Simulation summary

Compound	Space group	System	lab value	Method	Calculated bandgap energy [eV]
InScSTe2	-	sheet, two layers, turned 180°, S over In	-	HSEsol	0.23
TiSnS2Se2	P3m1	-	-	DFT-LDA	0.00
ordered Mg0.5Zn0.5O	P4/mmm	-	Mg0.5Zn0.5O (alloy): band gap = 4.5 eV (film)	DFT-LDA	1.76
Li2ZnO2	P-3m1	-	-	r2SCAN+rVV10	3.77
MoS2	-	2D slab, 180°-twisted bilayer, S-on-S stacking	-	DFT (PBE)	1.54
HfMoN2	P-3m1	-	-	optB88-vdW	0.00
LiGaSe2	P-3m1	-	LiGaSe2 (Pna21): band gap = 3.13 eV (295 K, optical transmittance)	GW (G₀W₀@PBE)	1.36
Hf2CN	P4/mmm	periodic 1/1 multilayer	-	MS2	0.00